Computed values

With SCAN, we obtain for GaBAsSb (Pmm2) a computed Eg of 0.00 eV. Calculations on cubic Mg4SiGeO8 (F-43m, No. 216) with r2SCAN yield a computed minimum vertical band gap of 4.841 eV. With r2SCAN, we obtain for rhombohedral BeZn4S5 (R3m, No. 160) a volume per atom of 18.6 Å³ per atom. With SCAN, we obtain for cubic SrHg (Pm-3m, No. 221) a volume per atom of 30.5 Å³ per atom. Experimentally, it has a volume of 30.16 Å³/atom (diffraction).